Simulation summary

Formula & Space group & System & Method & Remark & Result & lab value \\
\hline
NbRu2 & I4/mmm & fixed MoRu2 cell & rev-vdW-DF2 & - & average DOS within approximately ±0.2 eV of the Fermi level 0.915 states/eV per atom; mean Fermi velocity ⟨vF⟩ 4.157 10⁵ m/s & - \\
NbWRhCu & Pmm2 & - & BEEF-vdW & - & average DOS within approximately ±0.2 eV of the Fermi level 0.685 states/eV per atom; mean Fermi velocity ⟨vF⟩ 4.063 10⁵ m/s & - \\
SrLa2TiO6 & R-3 & - & r2SCAN+rVV10 & - & E_form -3.5 eV atom⁻¹ & - \\
MnCoS2 & P-4m2 & - & hybrid DFT (HSE06) & - & computed band gap 0.0 eV & - \\
lead orthosilicate (Pb2SiO4) & I4/mmm & - & MACE-MPA-0 (machine-learned potential) & - & volume per atom 14 Å3/atom & Pb2SiO4 (C2): volume 16.01 Å³/atom (diffraction) \\
Ba2LaRuO6 & R-3 & uniaxial strain ε = +1% along [11-20] & hybrid DFT (HSE06) & not the ground state & magnetic moment 0.3 μB/atom & - \\
NaMgAs & P-6m2 & - & DFT (r2SCAN) & - & volume per atom 26 Å3/atom & NaMgAs (P4/nmm): volume 23.18 Å³/atom (diffraction) \\
BaAu2BP & I4mm & - & HISS & - & computed band gap 0.0 eV & - \\
Sr4Au4BiSb3 & P-43m & - & DFT (PBEsol) & - & wavenumber of the lowest-lying optical phonon at the Brillouin zone centre (negative if imaginary) 32.71 cm⁻¹ & - \\
ZrVI6 & P-31m & under 4 GPa & rVV10 & not the ground state & volume per atom 32 Å3/atom & - \\
CaAgZnAl2 & Imm2 & - & PET-MAD-S 1.6 (machine-learned potential) & - & Voigt–Reuss–Hill shear modulus 25.82 GPa; Young's modulus (Voigt–Reuss–Hill average) 68.17 GPa; VRH Poisson's ratio 0.320; longitudinal wave speed cL in a polycrystal 4.673 km s⁻¹; speed of sound (shear waves, polycrystal) 2.404 km s⁻¹; Debye temperature from elastic wave velocities 295.9 K & - \\
Ga2AlB2P5 & Cm & - & MS-PBEl & - & hole conductivity effective mass (directional harmonic mean) 0.395 m_e & - \\